Simulation summary

| Crystal | Symmetry | System | Theory | Average volume per atom [Å^3/atom] | lab value |
|---|---|---|---|---|---|
| BaPbW2O6 | Fm-3m | - | PET-OMAD-S (machine-learned potential) | 12.9 | - |
| wurtzite InP | P63mc | -1.6% biaxial strain in the (11-20) plane | r2SCAN | 25.2 | unstrained InP (F-43m): volume = 25.41 Å³/atom (diffraction) |